DFT results

formula & space group & system & experiment & method & remark & result \\
\hline
Ti4FeS4 & I4/m & - & - & LDA & - & computed band gap 0.00 eV \\
Ga2Si2O7 & C2/m & - & - & HSE06 & - & energy of formation -2.42 eV/atom \\
Ge3N2 & R-3m & - & - & HSE06 & - & computed band gap 0.00 eV \\
PtO2 & P63mc & -2% biaxial strain in the (0001) plane & - & r2SCAN+D3(BJ) & - & computed smallest direct gap 2.223 eV \\
Pb2HgSn2S5 & R-3m & - & - & PET-OMat-S (machine-learned potential) & without LO-TO splitting & top optical phonon 223 cm-1 \\
IrCu3 & Pmmm & on the lattice of IrRh3 & - & HSE06 & - & density of states within about 0.2 eV of the Fermi level 0.535 states/eV per atom; mean Fermi velocity 5.434 10⁵ m/s \\
Au3SF2 & Immm & - & - & r2SCAN+D3(BJ) & - & lowest optical phonon at the zone centre (negative if imaginary) -62.01 cm⁻¹ \\
MoPtZn & P4mm & - & - & HISS+SOC & - & computed band gap 0.00 eV \\
Cu2GaScS4 & I-42m & - & - & LDA & - & volume 18.8 Å³/atom \\
CuNi2Co3 & P4/mmm & - & - & r2SCAN+rVV10 & - & net moment 1.16 μB/atom \\
La2AsTe & P4/mmm & - & - & LDA & without LO-TO splitting & top optical phonon 183 cm-1 \\
Lu4Se5S & P-1 & on the lattice of Y4Se5S & - & PBEsol & - & mean distance to the nearest neighbour 2.746 Å; mean distance from the Lu site to its 6 nearest neighbours 2.799 Å \\
paraelectric barium monoaluminate & - & -1.5% uniaxial strain parallel to [1-100] & - & HSE06 & - & mean transverse strain 0.391 % \\
ordered Mg0.5Zn0.5O & Pmc21 & - & Mg0.5Zn0.5O (alloy, P63mc): band gap 4.5 eV (film) & HSE06 & - & computed band gap 3.84 eV \\
Cs3LaSc2S6 & Cm & - & - & r2SCAN & - & static permittivity 14.2 \\
Mg3ZnSe4 & R-3m & - & - & r2SCAN+D3(BJ) & - & hole mass (harmonic mean over directions) 0.607 m_e \\
Zn5MgS6 & C2/m & - & - & r2SCAN & - & lowest optical phonon at the zone centre (negative if imaginary) 30.01 cm⁻¹ \\
InGa4AlP6 & P3m1 & - & - & PET-MAD-S 1.6 (machine-learned potential) & - & bulk modulus 77 GPa \\
4H-silicon carbide & P63mc & - & hole mobility 120 cm²/(V s) (4H, in the basal plane, 298 K), hole mobility 120 cm²/(V s) (4H, along c, 298 K), hole mobility 115 cm²/(V s) (4H, 298 K, undoped) & PBEsol on HSE06 bands with spin–orbit coupling & - & hole mobility at 300 K (in the basal plane) 127.8 cm²/(V s); hole mobility at 300 K (along c) 123.5 cm²/(V s); hole mobility at 300 K (along the stress) 127.8 cm²/(V s); hole mobility at 300 K (across the stress, on average) 125.6 cm²/(V s) \\
Lu2OSeF2 & R-3m & +2% (11-20) biaxial strain & - & HSE12+SOC & - & computed band gap 3.75 eV \\
Cd3SnSe4 & I-42m & on the lattice of Cd3ZnSe4 & - & PBEsol & - & lowest optical phonon at the zone centre (negative if imaginary) -47.42 cm⁻¹ \\
CsCdP & P63/mmc & - & - & PET-OMAD-S (machine-learned potential) & - & lowest optical phonon at the zone centre (negative if imaginary) 41.01 cm⁻¹ \\
Cu2GaSi & P4/mmm & lattice parameters set to Ni2GaSi values & - & PBEsol & - & resistivity times mean free path, ρλ (along c) 5.085 10⁻¹⁶ Ω m² \\
MoPdNi2Ge2 & P4mm & -1.5% uniaxial strain along [001] & - & HSE06 & - & density of states within about 0.2 eV of the Fermi level 0.488 states/eV per atom; energy relative to the unstrained cell 1.866 meV/atom; uniaxial stress, positive in tension -2.917 GPa \\